First-principles data

At the GAM level, monoclinic IrPtCo6Ni2 in Pm, No. 6 shows a magnetic moment of 1.34 μB per atom.

According to rVV10, O-site S (3-fold site) in antarcticite (CaH12O6Cl2) (site fraction 1/12) (remark: doubtful: it includes the strain energy of another functional's geometry) has a substitution energy of 3.21 eV.

According to r2SCAN+D3(BJ), a neutral vacant F site (2-fold site) in monoclinic PdHF6 in C2/m, No. 12 (simulation box of 32 atoms) has a density of states within about 0.4 eV of the Fermi level of 0.526 states/eV per atom.

At the HSE06 level, YScRuAg in P4mm shows a calculated band gap of 0.00 eV.

According to HSE06, Ba-site Sr (site 2 of 2) in orthorhombic Ba2Bi2O7 in Imma, No. 74 (site fraction 1/8) has a calculated widest gap near the Fermi level of 1.531 eV and a calculated gap between filled and empty levels of 1.531 eV.

According to evGW0@r2SCAN, triclinic CaGe2O5 has an onset of strong absorption (10 per μm) of 6.447 eV, a reflectance at 589 nm of 8.669 %, a refractive index at 589 nm of 1.835, an extinction coefficient at 589 nm of 0.000, a refractive index at 193 nm of 2.185 and an extinction coefficient at 193 nm of 0.144.

According to HSE06, orthorhombic Al2In2PAsSb2 in Amm2, No. 38 has an electron effective mass of 0.12 electron masses.

At the HSEsol level, W substituting for Ta (site 2 of 2) in ZrTa4C5 in I4/mmm (1 in 20) shows a density of states within about 0.4 eV of the Fermi level of 0.245 states/eV per atom.

At the r2SCAN+SOC level, La6Ge3I5 in P-1 shows a density of states within about 0.4 eV of the Fermi level of 0.248 states/eV per atom.

At the r2SCAN+rVV10 level, Na-site Li (11-fold site) in tetragonal Na3CoO2 in P4_2/mnm, No. 136 (site fraction 1/24) shows a net spin moment of the cell of 16 μB and a largest spin moment on one atom of 1.766 μB.

According to PBEsol, a (100)-oriented orthorhombic Ca2HfO4 surface in Pbam, No. 55 (film 14.2 angstroms in thickness) has an electron affinity of 3.12 eV.

At the r²SCAN level, a (010)-oriented monoclinic Y6CSe3S2 surface in C2/m, No. 12 (film 11.6 angstroms in thickness) shows a surface energy of 1.00 J/m².

According to r2SCAN+rVV10, cubic Mn12Ge2SnSi in Fm-3, No. 202 has a calculated band gap of 0.00 eV.

At the r2SCAN+D4+SOC level, a (010)-oriented monoclinic InGa2P2Sb surface in Cm, No. 8 (film 8.2 angstroms in thickness) shows an ionization energy of 5.28 eV.

According to HSE06, a (110)-oriented tetragonal VWPd4 surface in P4/mmm, No. 123 (film 7.7 angstroms in thickness) has a calculated band gap of 0.00 eV.

According to HSE12s, triclinic Bi3SbO7 in P-1, No. 2 has a calculated widest gap near the Fermi level of 3.742 eV and a calculated gap between filled and empty levels of 3.742 eV. Measurements on it find a band gap of 2.71 eV (powder, UV-vis diffuse reflectance).